DFT results

AlRu2B2 (aluminum ruthenium boride) (P4/mbm, #127) by r2SCAN+SOC -> formation enthalpy -0.35 eV atom⁻¹
RbBiSeTe (R3m, #160) by LDA -> V/N 33.0 Å³/atom
cubic Laves phase NbCr2 by r2SCAN -> lattice constant a 6.914 Å, mass density 7.914 g/cm^3, mean nearest-neighbor separation 2.585 Å, average bond length from Cr to its 6 closest atoms 2.444 Å; vs observed: a = 6.99 Å (MgCu2 type), density 7.7 g/cm³
AuCu2PSe4 (I-42m, #121) by HSE06 -> theoretical band-gap energy 0.89 eV
BaZnO2 (barium zincate) (R-3m, #166) by LDA -> V/N 21.0 Å³/atom; vs observed: BaZnO2 (P3121): volume 16.84 Å³/atom (diffraction)
NbRh3In2 intermetallic (P4/mmm, #123) by PBEsol -> lowest zone-centre optic mode frequency (negative when imaginary) 83.54 cm-1
Ta2WMoC2 (tantalum tungsten molybdenum carbide) (Pm, #6) by PBEsol -> ρ(300 K) 13.4 uOhm cm
ScAu2Zn intermetallic (P4/mmm, #123) by PBEsol -> DOS near EF (about ±0.2 eV) 0.421 states/eV per atom, average Fermi velocity 7.047 10⁵ m/s, shear modulus (VRH average) 31.90 GPa, E_VRH 88.17 GPa, elastic tensor component C11 143.9 GPa, elastic tensor component C12 103.2 GPa
La2AlInO6 (lanthanum aluminum indium oxide) (R-3, #148) by SCAN+rVV10 -> V/N 12.3 Å³/atom
KLaS2 (potassium lanthanum sulfide) (R-3m, #166), uniaxial strain ∥ [1-100]: +1.5% by PET-OMat-S (machine-learned potential) -> lowest zone-centre optic mode frequency (negative when imaginary) 85.28 cm-1
Fe2Co2PtNi intermetallic (P4/mmm, #123) by r2SCAN -> formation enthalpy -0.12 eV atom⁻¹
AlBP2 (P-4m2, #115), uniaxial strain ∥ [110]: -0.5% by r2SCAN+D3(BJ) -> E_strained − E_unstrained 0.184 meV/atom, uniaxial normal stress (compression negative) -0.707 GPa
Sc3Zr intermetallic (I4/mmm, #139) by vdW-DF-C09 -> theoretical band-gap energy 0.00 eV
Mg3CdTe2S2 (Cmm2, #35) by LDA -> static dielectric constant ε0 8.3
GaAlPSb (P-4m2), at 3 GPa by PBEsol -> lowest zone-centre optic mode frequency (negative when imaginary) 51.86 cm-1, κl,avg (300 K) 19.09 W m⁻¹ K⁻¹, lattice thermal conductivity perpendicular to the c axis at room temperature 22.02 W m⁻¹ K⁻¹, lattice thermal conductivity κL along c at room temperature 13.22 W m⁻¹ K⁻¹, mean κ_lat of the monoisotopic crystal at room temperature 19.49 W m⁻¹ K⁻¹
Sb3AsN4O4 (P1) by r2SCAN+D4 -> hole effective mass mh* harmonically averaged over directions 2.473 mₑ